DFT results

Compound, Space group, Method, Volume [Å³/atom], measured
D024 Pd₃Hf, -, PBE0, 15.8, volume = 15.57 Å³/atom (diffraction)
YCsTe₃O₈, R3̄, DFT (r2SCAN), 17.4, "volume = 17.48 Å³/atom (298 K, diffraction)"
Zn3As2, P42/nmc, vdW-DF2, 24.3, volume = 20.33 Å³/atom (diffraction)
CrB-type nickel monoboride, -, revTPSS, 7.8, volume = 8.02 Å³/atom (diffraction)